DFT results

According to DFT-r2SCAN, ordered Mg0.25Zn0.75O (Cm) ([010]–[100] shear strain: +5.4%) has an elastic strain energy of 4.594 meV atom⁻¹ and a shear stress σ_s of 2.321 GPa.

According to optB88-vdW, α-cristobalite silica (P4_12_12) (uniaxial [001] strain of -1.5%) has a cell volume per atom of 12 A^3/atom. In the lab, unstrained SiO2 (P41212) shows a volume of 14.27 Å³/atom (296 K, diffraction).

According to AM05, Ru2W (Fd-3m) has a theoretical band gap E_g of 0.0 eV.

At the PET-OMat-S (machine-learned potential) level, Ge5SnN8 (I-4) shows a lowest zone-center optical phonon frequency (negative if imaginary) of 106.5 cm⁻¹.